Simulation summary

r2SCAN+U predicts that CoMn2TcO6 (P21/c) has a calculated band gap E_g of 0.00 eV.
r2SCAN gives the titanium iron boride TiFe2B2 (Pmm2) a formation enthalpy of -0.59 eV per atom.
r2SCAN gives the iron gold fluoride Fe2AuF3 (C2) a formation enthalpy of -1.36 eV per atom.
the learned potential PET-MAD, at its own relaxed structure and not DFT's gives the Y-Pt-In compound Y4Pt4In3 (Pbam) a MLIP-relaxed volume of 21.83 Å3/atom, an E_f (MLIP energies, MLIP-relaxed geometries) of -1.010 eV per atom and a ML-potential decomposition energy (negative if stable, all structures relaxed with the same potential) of 160 meV atom⁻¹.
r2SCAN gives the uranium osmium iridium silicide UOsIrSi2 (P4/nmm) a formation enthalpy of -0.82 eV per atom.
PBE gives the lutetium yttrium aluminum oxide LuYAl2O6 (Pmn21) an average volume per atom of 10.3 Å3/atom.
PBE gives the tantalum molybdenum boride Ta2Mo3B4 (P-6m2) an average volume per atom of 11.4 Å3/atom.
r2SCAN+U gives the silver iron indium oxide AgFeIn4O8 (F-43m) a highest magnetic moment on any atom of 3.93 Bohr magnetons, a magnetization of 0.00 T and an energy by which FM order is favored over the best competing order of -12.6 meV per magnetic atom.
r2SCAN predicts that Na5LiSb2 (P-4m2) has a high-frequency dielectric constant ε_∞ (r2SCAN) of 7.92.
r2SCAN+rVV10 gives the copper beryllium sulfide CuBe3S4 (Pmm2) a magnetic moment of 0.00 μB per atom.
r2SCAN+rVV10 predicts that MoNBr2 (Ama2) has a calculated smallest valence-to-conduction band separation at the same k-point of 1.95 eV.
PBE gives the scandium nickel silicide ScNiSi (Pnma) a bulk modulus of 134 GPa.
the Hubbard-I limit (on PBEsol, with multiplets scaled to measurement) gives the gadolinium iron silicide GdFeSi (P4/nmm) a valence of the f ion in the Hubbard-I limit of 3 and a valence-band-to-f charge-transfer energy in the Hubbard-I approximation of 4.9 eV.
r2SCAN+U predicts that CrO(SO4) (C2/c) has a formation enthalpy of -1.69 eV per atom.
r2SCAN predicts that the barium vanadium tungsten oxide Ba6V2W2O17 (R-3m) has a calculated band gap E_g of 3.25 eV.
r2SCAN predicts that the thorium nickel phosphide Th2NiP2 (P63/mmc) has an average volume per atom of 20.9 Å3/atom.
PBE gives HfV2 (P6/mmm) a magnetic moment of 0.00 μB per atom.
r2SCAN gives TaSbO4 (Pna21) an average volume per atom of 13.6 Å3/atom. In experiments on TaSbO4 (Pnna), the volume is 13.37 Å³/atom (diffraction).
r2SCAN predicts that cesium metaniobate (CsNbO3) (P4mm) has a bulk modulus of 71 GPa.
r2SCAN predicts that rubidium niobate (RbNbO3) (Cmcm) has a ρ_calc of 3.46 g/cm³, a decomposition energy ΔE_d (compound minus competing phases) of 43 meV atom⁻¹ and a cohesive energy per atom of 5.83 eV per atom.
r2SCAN gives Rh2MnGe (I4/mmm) (remark: the magnetic order is undecided) a highest magnetic moment on any atom of 3.90 Bohr magnetons, a magnetization of 1.05 T, an absolute DOS spin polarization at E_F of 71 % and an energy by which FM order is favored over the best competing order of 0.0 meV per magnetic atom. Experiment gives Rh2MnGe (L21, Fm-3m) a saturation moment per atom of 1.07 μB (spontaneous magnetisation at 4.2 or 5 K).
r2SCAN+rVV10 predicts that CuFeO(PO4) (C2/c) has a formation enthalpy of -1.81 eV per atom.
r2SCAN+U+rVV10 gives CoMo(OH)6 (P21) a formation enthalpy of -1.27 eV per atom.
r2SCAN+rVV10 predicts that CoO(OH)·H2O (P1) has a magnetic moment of 0.00 μB per atom.
r2SCAN gives the manganese iron selenide Mn3FeSe5 (P1) a formation enthalpy of -0.66 eV per atom.
PBE gives the lithium copper selenide LiCuSe (P63mc) a magnetic moment of 0.00 μB per atom.
r2SCAN predicts that the Ca-Pd-Cd compound CaPd2Cd (Cmcm) has a formation enthalpy of -0.53 eV per atom.
r2SCAN+rVV10 predicts that the potassium uranium chloride K2UCl6 (I4/mmm) has a ρ_calc of 3.05 g/cm³ and a cohesive energy per atom of 4.01 eV per atom.
r2SCAN predicts that the rubidium copper fluoride RbCu2F7 (Cmmm) has a formation enthalpy of -1.98 eV per atom.
r2SCAN gives LiBaAsP6 (R3) a ρ_calc of 2.46 g/cm³, a decomposition energy ΔE_d (compound minus competing phases) of 124 meV atom⁻¹ and a cohesive energy per atom of 3.40 eV per atom.
r2SCAN gives the sodium copper oxide NaCu3O4 (P4/mmm) a formation enthalpy of -0.90 eV per atom.
PBE predicts that the lanthanum osmium phosphide LaOsP (P4/nmm) (spin polarization neglected) has a formation enthalpy of -0.82 eV per atom.